Calculated properties

* In$_2$GaAlSb$_4$ (R3m, no. 160): hybrid DFT (HSE06) electron effective mass 0.04 m₀
* BeCd$_3$SeTe$_3$ (P3m1, no. 156): r2SCAN+rVV10 (remark: doubtful: it includes the strain energy of another functional's geometry) formation enthalpy -0.5 eV/atom
* Y$_2$ScAlO$_6$ (C2/m, no. 12): r2SCAN+D3(BJ)-ATM ⟨ε$_∞$⟩ 4.175, long-wavelength index of refraction (isotropic average) 2.043
* alpha-rhombohedral B, under biaxial strain of -2.4% in the (0001) plane: DFT-PBEsol (remark: doubtful) ⟨ε$_∞$⟩ 9.644, long-wavelength index of refraction (isotropic average) 3.106 [expt.: unstrained B (beta-rhombohedral, R-3m): electronic permittivity = 8.4 (polycrystal, short-wavelength side of the 21 um absorption band); unstrained B (β-B, R-3m): refractive index = 3.2 (at 1000 nm)]
* AgCu$_2$SbS$_4$ (I$\bar{4}$2m, no. 121): hybrid DFT (HSE06) calculated direct band gap 0.573 eV
* AlNb2GaSb2 (P-4m2): hybrid DFT (HSE06) elastic stiffness constant C$_{33}$ 237.8 GPa, elastic stiffness constant C$_{44}$ 97.07 GPa, VRH Poisson's ratio 0.229, longitudinal sound velocity v$_l$ (polycrystalline) 5.669 km/s, v$_t$ (polycrystal) 3.363 km/s, Debye characteristic temperature from elastic data 414.4 K
* CaTi$_2$Ir$_2$ (I4/mmm, no. 139), external pressure of 2.5 GPa: DFT (r2SCAN) mean atomic volume 19 Å3/atom
* BaTe (P63/mmc): DFT (LDA) mean atomic volume 40 Å3/atom [expt.: BaTe (Fm-3m): volume = 42.62 Å³/atom (diffraction)]
* NaAcPb2S4 (I4/mmm): MACE-MPA-0 (machine-learned potential) formation enthalpy -1.2 eV/atom
* TaNbW$_3$ (I4mm, no. 107): DFT (r2SCAN) electron-phonon resistivity at 300 K 5 μΩ cm
* RaS$_2$ (C2/c, no. 15), under biaxial strain of -1.6% in the (001) plane: TASK calculated direct band gap 2.470 eV
* Ga$_2$AlP$_3$ (I$\bar{4}$m2, no. 119), under biaxial strain of +1.5% in the (001) plane: DFT-PBEsol total energy per atom referenced to zero strain 3.608 meV atom⁻¹, mean in-plane stress σ$_∥$ (positive = tensile) 1.946 GPa